Simulation summary

* monoclinic titanium ruthenium tin silicide (Ti5Ru10Sn2Si3) (C2/m, No. 12), (110) face: r2SCAN+rVV10 (remark: may be polar) surface formation energy 3.00 J m-2
* trigonal Ga2SiS2 (P-3m1, No. 164): r2SCAN+D4, quasi-harmonic to first order direction-averaged linear expansion coefficient αL(300 K) computed with the r2SCAN functional 7.9 10⁻⁶/K, linear thermal expansivity α averaged from 300 K to 1000 K using the r2SCAN meta-GGA 8.8 10⁻⁶/K, average Grüneisen parameter at 300 K (r2SCAN) 0.41, r2SCAN thermal pressure coefficient at 300 K 0.69 MPa/K, αa (300 K, r2SCAN) 6.4 10⁻⁶/K, linear thermal expansion coefficient along the b axis at 300 K (r2SCAN) 6.4 10⁻⁶/K
* KHf2Ti2N5 (C2/m): GGA-PBEsol compression modulus 187 GPa
* K3WO5 (P4/nmm): r2SCAN+U magnetic moment 0.00 Bohr magnetons per atom
* MnTi2O4 (Pnnm): r2SCAN meta-GGA mass per unit volume 4.56 g/cm^3, decomposition energy (negative if stable) 32 meV/atom, cohesive energy 6.25 eV per atom; vs observed: MnTi2O4 (spinel, Fd-3m): density = 4.48 g/cm³ (X-ray density)
* monoclinic Zr5RbON5 (P2_1/m, No. 11): r2SCAN meta-GGA magnetic moment 0.00 Bohr magnetons per atom
* hexagonal CuSr2AsTe (P6_3/mmc, No. 194): HSE06 hybrid DFT calculated bandgap 1.11 eV
* CdAl2GeAs4 (P-42m), (211) surface: r2SCAN meta-GGA surface formation energy 0.74 J m-2
* tetragonal Pd5Hg2In4 intermetallic (I4/mmm, No. 139): r2SCAN meta-GGA magnetic moment 0.00 Bohr magnetons per atom
* C40 Al2W (0001) surface: r2SCAN meta-GGA surface formation energy 1.99 J m-2
* monoclinic TiBa2O4: an estimate of Ce³⁺'s light (r2SCAN+U ΔSCF and a learned potential's force constants) estimated ΔE_Stokes(Ce³⁺) 0.49 eV, estimated bandwidth of each component of the Ce³⁺ emission doublet at 300 K 280 meV
* hexagonal scandium titanium silicide (ScTiSi) (P-62m, No. 189): r2SCAN meta-GGA magnetic moment 0.36 Bohr magnetons per atom
* orthorhombic yttrium chromium boride (Y2CrB6) (Pbam, No. 55), (100) face: r2SCAN meta-GGA WF 3.83 eV
* CaSb2Te4 (R-3m): r2SCAN+rVV10 atomic volume 32.9 Å³/atom
* TmAl2Ge2 (P63/mmc), (0001) surface: r2SCAN meta-GGA r2SCAN-calculated hydrogen adsorption energy ΔE_H -0.12 eV, r2SCAN-calculated nitrogen adsorption energy ΔE_N 0.44 eV, r2SCAN-calculated ΔΔE_ads(H − N) -0.55 eV
* tetragonal RhPb2 intermetallic (I4/mcm, No. 140): r2SCAN meta-GGA atomic volume 22.2 Å³/atom; vs observed: volume = 21.64 Å³/atom (diffraction)